Calculated properties

When TaGaSeCl4 (space group C2) is calculated with vdW-DF2 (remark: doubtful), the electron effective mass is 2.41 m₀.
When TiCoAuGa (space group I-4m2) (under 4 GPa pressure) is calculated with DFT (LDA), the net spin moment is 0.23 μB/atom.
We ran Stillinger-Weber (force field) on Cd2HgZnS4 (space group P-4m2) and found that its bulk modulus is 69 GPa.
When Sb4S5 (space group P2_1) is calculated with PET-OMAD-S+D3(BJ) (machine-learned potential) (remark: without LO-TO splitting), the highest optical phonon frequency at Γ is 351 1/cm.
We ran DFT-PBEsol on Ga2Al2PBi3 (space group Amm2) and found that its theoretical band gap Eg is 0.00 eV.
When SnGeMnTe4 (space group Cm) is calculated with DFT-PBEsol, the ΔE_mix vs. C2/m Sn2MnTe4 and C2/m Ge2MnTe4 is 6.011 meV atom⁻¹, the VRH Poisson's ratio is 0.357, the longitudinal sound speed in the polycrystalline material is 2.860 km/s, the polycrystalline transverse sound velocity is 1.348 km/s and the Debye temperature derived from elastic moduli is 149.8 K.
We ran PBEsol+SOC on BaSrCrTaO6 (space group F-43m) (remark: not the ground state) and found that its maximum spin magnetic moment on a single atom is 2.667 μ_B and its largest orbital moment magnitude on any atom is 0.047 μ_B.
We ran DFT (r2SCAN) on ordered ZnS0.8Te0.2 (space group R3m) (under 1.5 GPa pressure) and found that its frequency of the lowest Γ-point optical mode (negative values denote imaginary frequencies) is 36.94 1/cm.
We ran hybrid DFT (HSE06) on BaCa2Pb3S6 (space group C2/m) (remark: doubtful: it includes the strain energy of another functional's geometry) and found that its ΔE_mix vs. R-3m CaPbS2 and R-3m BaPbS2 is 12.51 meV atom⁻¹.
When CsSbSTe (space group R3m) is calculated with DFT (LDA), the single-crystal elastic constant C13 is 26.93 GPa, the single-crystal elastic constant C33 is 69.83 GPa, the single-crystal elastic constant C44 is 24.48 GPa, the VRH Poisson's ratio is 0.277, the longitudinal sound speed in the polycrystalline material is 3.479 km/s and the polycrystalline transverse sound velocity is 1.932 km/s.
We ran PBEsol+SOC on Ti6RuTe2 (space group P-62m) and found that its mean density of states in a window of roughly ±0.2 eV centred on EF is 1.078 states/eV per atom.
We ran revTPSS on LaFe2C2 (space group I4/mmm) (remark: doubtful: it includes the strain energy of another functional's geometry) and found that its formation energy is -0.28 eV atom⁻¹.
When MgZn7SSe7 (space group P3m1) is calculated with DFT (r2SCAN), the average volume per atom is 22.8 A^3/atom.
We ran DFT (r2SCAN) on Zn2SeTe (space group R-3m) and found that its frequency of the lowest Γ-point optical mode (negative values denote imaginary frequencies) is -25.01 1/cm.
When Nb2MoO8 (space group P1) (+0.8% isotropic strain within the (001) plane) is calculated with MN12-SX, the theoretical Eg (direct) is 4.179 eV.
When BaSrIrNiO6 (space group F-43m) is calculated with DFT-PBEsol, the average volume per atom is 12.2 A^3/atom.
When Ga7As6Sb (space group I-4m2) is calculated with DFT-PBEsol, the single-crystal elastic constant C33 is 103.8 GPa, the single-crystal elastic constant C44 is 50.79 GPa, the VRH Poisson's ratio is 0.244, the Vickers hardness predicted by an empirical model is 6.143 GPa, the longitudinal sound speed in the polycrystalline material is 4.737 km/s and the polycrystalline transverse sound velocity is 2.756 km/s.
We ran DFT (r2SCAN) on Mg3Hf2TiIr3Ga3 (space group Imm2) (+3.6% isotropic strain within the (001) plane) and found that its average volume per atom is 16.1 A^3/atom.
We ran LC-ωPBE on RbNa2CuO2 (space group I4/mmm) and found that its theoretical Eg (direct) is 9.024 eV.
When wurtzite BeTe (space group P63mc) (at 1 GPa) is calculated with hybrid DFT (HSE06), the frequency of the lowest Γ-point optical mode (negative values denote imaginary frequencies) is 70.17 1/cm.
We ran LDA+U+SOC on Zn4SSe2Te (space group Cmmm) and found that its mean density of states in a window of roughly ±0.2 eV centred on EF is 0.263 states/eV per atom.
When BaPdGe3 (space group Fmm2) is calculated with DFT (LDA), the mean density of states in a window of roughly ±0.4 eV centred on EF is 0.331 states/eV per atom.
When CdTe (space group P6_3/mmc) is calculated with DFT (LDA), the mean density of states in a window of roughly ±0.2 eV centred on EF is 0.277 states/eV per atom and the average Fermi velocity is 4.577 10⁵ m/s.
We ran rev-vdW-DF2 on Zn4In3HgAl4 (space group I4mm) (remark: doubtful: it includes the strain energy of another functional's geometry) and found that its ΔE_mix vs. P4/nmm ZnInAl and P4/nmm ZnHgAl is -0.660 meV atom⁻¹.
When LaNiO2 (space group P4/mmm) (-1.6% biaxial strain in the (001) plane) is calculated with DFT-PBEsol, the mean density of states in a window of roughly ±0.2 eV centred on EF is 0.315 states/eV per atom, the average Fermi velocity is 5.008 10⁵ m/s, the spin polarization near EF is -5.46 %, the maximum spin magnetic moment on a single atom is 0.090 μ_B, the ΔE vs. the undeformed cell is 9.030 meV atom⁻¹ and the average in-plane stress (tensile positive) is -7.079 GPa.
When Hf3ZrS8 (space group C2/m) is calculated with DFT (r2SCAN), the average volume per atom is 22.3 A^3/atom.
When Rb4I3BrF4 (space group Amm2) is calculated with DFT (r2SCAN), the formation energy is -2.00 eV atom⁻¹.
We ran DFT (r2SCAN) on zircon-type LuPO4 (space group I41/amd) (at 6 GPa) and found that its average volume per atom is 11.1 A^3/atom. When LuPO4 (I41/amd) at ambient pressure is measured, the volume is 11.44 Å³/atom (298 K, diffraction).
We ran PET-OMat-S+D3(BJ) (machine-learned potential) on ordered Al0.75In0.25Se2 (space group Cm) and found that its formation energy is -0.55 eV atom⁻¹.
We ran DFT-PBEsol on L12 Fe3Ga (+1% isotropic strain within the (001) plane) and found that its frequency of the lowest Γ-point optical mode (negative values denote imaginary frequencies) is 188.2 1/cm.
We ran DFT-PBEsol on ordered Hf0.75Ti0.25O2 (space group P-43m) and found that its formation energy is -3.52 eV atom⁻¹.
When Zn7S2Te5 (space group R3m) is calculated with DFT-PBEsol, the electron effective mass is 0.11 m₀.